First-principles data

compound	symmetry	case	method	remark	result	measured
orthorhombic BaLaCuSe3 (barium lanthanum copper selenide)	Cmcm	-	HSE06	-	density 5.668 g/cm³; mean distance to the nearest neighbour 2.712 Å; lattice constant a 4.301 Å; lattice constant b 14.05 Å; lattice constant c 11.18 Å; mean distance from the La site to its 6 nearest neighbours 2.990 Å	-
triclinic C2CuN2S2	P-1	-	r2SCAN+D3(BJ)	not the ground state	lattice constant a 3.866 Å; lattice constant b 5.426 Å; lattice constant c 5.997 Å; density 2.540 g/cm³; mean distance to the nearest neighbour 1.399 Å	a = 3.916, b = 5.656, c = 6.068 Å (triclinic chain structure, 295 K, synchrotron powder XRD, on the paper's own axes), density 2.356 g/cm³
tetragonal Mg-Au-Ag compound Mg2AuAg	P4/mmm	-	PET-OMAD-S (machine-learned potential)	without LO-TO splitting	highest zone-center phonon frequency 262 cm-1	-
In5Al2As4P3	R3m	-	SevenNet-l3i5 (machine-learned potential)	-	lowest optical phonon at the zone centre (negative if imaginary) 28.46 cm⁻¹	-
rhombohedral Ta-W-Mo-Al compound TaW3Mo3Al	R3	-	PBEsol	-	volume 15.7 Å³/atom	-
tetragonal Mo-Au compound Mo3Au2	I4/mmm	-	HSE06	-	volume 16.4 Å³/atom	-
orthorhombic ordered Mg0.875Zn0.125O	Pmmm	-	r²SCAN	-	volume 9.3 Å³/atom	-
monoclinic Cu2MgS2Se2Sn	C2	-	PBEsol	-	lowest optical phonon at the zone centre (negative if imaginary) 59.21 cm⁻¹	-
monoclinic PbSSe2TeZn3	Pm	-	PBEsol	-	calculated band gap 0.97 eV	-
trigonal GeSi2	P-3m1	+0.5% biaxial strain in the (0001) plane	GFN1-xTB (tight binding)	-	volume 22.9 Å³/atom	-
tetragonal Rb2ZnSnTe4 (rubidium zinc tin telluride)	I-42m	-	PBEsol	doubtful	mean electronic relative permittivity 8.126; long-wavelength refractive index (mean over directions) 2.850	-
orthorhombic AgAl2GaIr2Ti3	Amm2	-	r2SCAN+D3(BJ)-ATM	-	formation energy -0.66 eV/atom	-